ordered Sc₀.₅Al₀.₅N (110) surface (P4/mmm), slab thickness = 8.6 Å by HSEsol => electron affinity 1.76 eV
MgCdZnO₃ (Cm) by MACE-MPA-0 (machine-learned potential) => shear modulus (Hill average) 30.90 GPa, Young's modulus (Hill average) 84.18 GPa
CsCNS (Pnma) by PBE0@PBE => theoretical smallest direct gap 6.280 eV
GaAlO₃ (Cm) by HSE06 => theoretical band gap 5.04 eV [experiment: GaAlO3 (alloy, R-3c): band gap 6.45 eV (film, XPS energy-loss onset)]
ordered Mg₀.₅Hg₀.₅S (110) surface (P4/mmm), slab thickness = 8.1 Å by PBEsol (remark: doubtful: it includes the strain energy of another functional's geometry) => surface energy 0.39 J/m2
ordered Mg₀.₇₅Zn₀.₂₅O (11-20) surface (R-3m), slab thickness = 7.5 Å by r²SCAN => electron affinity 2.88 eV
beta-Sn (I4₁/amd) by PBEsol => density of states within about 0.2 eV of the Fermi level 0.471 states/eV per atom, mean Fermi velocity 12.90 10⁵ m/s
α-BeCl₂, Te dopant on a Cl site (Te_Cl), doped with 5% tellurium by rev-vdW-DF2 => net spin moment of the cell 1 μB, largest spin moment on one atom 0.452 μB
Si3Ge (Imm2), (010) surface, 6.4 Å film, hydrogen-capped by PBE => ionization potential 4.69 eV
ferroelectric LiTaO3 (R3c) by PBEsol => volume 10.5 Å³/atom [experiment: volume 10.56 Å³/atom (diffraction)]
ordered Hf₀.₅Zr₀.₅SiO₄ (C222) by SevenNet-0 (machine-learned potential) => formation energy -2.85 eV/atom
TaN (10-10) surface (P-62m), slab thickness = 16.5 Å by PBEsol => mean distance to the nearest neighbour 2.077 Å, distance between the film's outermost nuclei 14.62 Å, shortest distance between two atoms 2.037 Å